{"compound": "GaZn2CuSe4", "space_group": "P-42m", "method": "r²SCAN", "calculated minimum direct band gap [eV]": 0.74}
{"compound": "V2AlO6", "space_group": "P42/mnm", "system": "(110) slab", "method": "r²SCAN", "γ_surf [J m⁻²]": 0.53}
{"compound": "Si16C15N", "space_group": "I-43m", "system": "(110) slab", "method": "r²SCAN", "γ_surf [J m⁻²]": 2.91}
{"compound": "cubic germanium(II) sulfide", "space_group": "Fm-3m", "method": "HSE", "calculated minimum direct band gap [eV]": 0.10, "calculated band-gap energy (incl. SOC) [eV]": 0.08, "volumetric mass density [g cm⁻³]": 4.41, "ΔE vs. competing phases [meV per atom]": 178, "experiment": "GeS (Pnma): smallest direct gap = 1.7 eV (single crystal, 20 K, photoreflectance), band gap = 1.6 eV; GeS (amorphous): density = 3.31 g/cm³"}
{"compound": "Zn4Ca3ON4", "space_group": "R-3m", "system": "gap: G0W0, wavelength: 193, period: 100, width: 30, height: 150", "method": "Meep, on r²SCAN with the gap of G0W0@r²SCAN", "WGP extinction ratio at 193 nm [dB]": 41.9, "wire-grid polarizer transmittance at 193 nm [%]": 26}
{"compound": "CuSrPF", "space_group": "P4/nmm", "method": "r²SCAN", "total magnetic moment per atom [μB per atom]": 0.00}
{"compound": "TaV3B6", "space_group": "Amm2", "system": "(110) surface", "method": "r²SCAN", "γ_surf [J m⁻²]": 2.89}
{"compound": "ScAl(BO3)2", "space_group": "R-3", "method": "r²SCAN", "volumetric mass density [g cm⁻³]": 3.53, "ΔE vs. competing phases [meV per atom]": 2, "atomization energy per atom [eV/atom]": 6.82}